Simulation summary

We ran MN12-SX on AgCd2AlSe4 in Cm and found that its theoretical minimum direct band gap is 1.233 eV.

We ran TPSS on MnGa2Se4 in I-4 (+0.5% uniaxial strain along [001]) and found that its volume per atom is 25.4 Å3/atom. Experimentally, unstrained MnGa2Se4 (I-4) has a volume of 24.76 Å³/atom (diffraction).

When Hf2FeIr3 in Cmmm is calculated with PBEsol+SOC, the magnetic moment is 0.34 Bohr magnetons per atom.

When SrRh2SiGe in Cm is calculated with WC, the near-Fermi-level density of states (DOS, window half-width ≈ 0.4 eV) is 0.359 states/eV per atom.

When Mg2HgZn2Te5 in I-4m2 is calculated with PET-OMat-S+D3(BJ) (machine-learned potential), the isotropic shear modulus μ (Hill approximation) is 14.73 GPa, the VRH-averaged elastic modulus E is 39.56 GPa, the stiffness matrix element C11 is 66.48 GPa, the stiffness matrix element C12 is 22.83 GPa, the stiffness matrix element C13 is 35.99 GPa and the stiffness matrix element C33 is 54.36 GPa.

We ran optB88-vdW on CdHg4SeTe4 in Imm2 and found that its volume per atom is 34.0 Å3/atom.

We ran WC on BaInCuS3 in Cmcm and found that its optical absorption threshold at 10 per micron is 1.657 eV, its optical reflectivity at a wavelength of 589 nm is 24.99 %, its n at 589 nm is 2.902, its 589 nm extinction coefficient is 0.498, its n at 193 nm is 2.005 and its 193 nm extinction coefficient is 2.096.

When RbInAs in C2/m is calculated with PBEsol, the theoretical minimum direct band gap is 0.634 eV.

When SrSiTaVO8 in P3 is calculated with r2SCAN, the volume per atom is 14.1 Å3/atom.

When Ru3AgCu2 in P3m1 is calculated with MACE-MPA-0 (machine-learned potential), the isotropic shear modulus μ (Hill approximation) is 76.99 GPa, the VRH-averaged elastic modulus E is 202.0 GPa, the stiffness matrix element C11 is 339.7 GPa, the stiffness matrix element C12 is 141.5 GPa, the stiffness matrix element C13 is 100.9 GPa and the stiffness matrix element C33 is 268.1 GPa.

When Bi2PS2 in C2/m is calculated with r2SCAN, the mean distance between the P site and its first-shell neighbors is 2.178 Å.

When Rb2IrCl2Br4 in I4/mmm (lattice parameters set to Cs2IrCl2Br4 values) is calculated with r2SCAN, the ⟨d_NN⟩ is 2.712 Å and the mean distance d_avg of the 12 nearest atoms from the Rb site is 3.755 Å.

We ran r2SCAN+D3(BJ) on Bi2SbGaS6 in R3m (at a pressure of 1.5 GPa) and found that its CBM effective mass is 0.28 mₑ.

When GeBrF3 in Cmc2_1 (at a pressure of 3 GPa) is calculated with r2SCAN+rVV10 (remark: doubtful), the m_h* (harmonic average over directions) is 2.030 mₑ.

When TaMo6Cr in C2/m (C2/m-ordered) is calculated with MACE-MPA-0 (machine-learned potential), the K_0 is 294 GPa.

When BaNiGa2 in Cmcm ([001]–[010] shear strain: +3.38%) is calculated with r2SCAN, the near-Fermi-level density of states (DOS, window half-width ≈ 0.2 eV) is 0.563 states/eV per atom, the strain energy per atom is 1.835 meV atom⁻¹ and the shear stress is 0.794 GPa.

We ran optB88-vdW on La2Pd4Al3Si in P-4m2 (+0.8% (100) biaxial strain) and found that its theoretical bandgap is 0.00 eV.

We ran evGW0@r2SCAN on Be2Cd3SSe4 in I-4m2 and found that its theoretical bandgap is 2.17 eV.

When zinc silicate-V in Imma (-2.4% (100) biaxial strain) is calculated with PET-MAD-S 1.6 (machine-learned potential), the strain energy per atom is 11.28 meV atom⁻¹ and the mean in-plane stress σ_∥ (positive = tensile) is -7.868 GPa.

We ran optPBE-vdW on La2SnCl2 in R-3m and found that its isotropic shear modulus μ (Hill approximation) is 12.41 GPa, its VRH-averaged elastic modulus E is 31.60 GPa, its stiffness matrix element C11 is 65.39 GPa, its stiffness matrix element C12 is 19.95 GPa and its stiffness matrix element C13 is 12.56 GPa.

When CaCuO2 in P2_1/m is calculated with PBEsol, the theoretical bandgap is 0.00 eV. In the lab, CaCuO2 (P4/mmm) shows a band gap of 1.5 eV.

When NaLi3Nb4O12 in Im-3m is calculated with PBEsol, the lowest zone-centre optic mode frequency (negative when imaginary) is -230.8 cm⁻¹.

When ScAu6Bi in P4/mmm is calculated with HSE06, the near-Fermi-level density of states (DOS, window half-width ≈ 0.2 eV) is 0.326 states/eV per atom.

We ran HSE06 on LaRuAuGa2 in P4/nmm and found that its heat of formation is -0.59 eV atom⁻¹.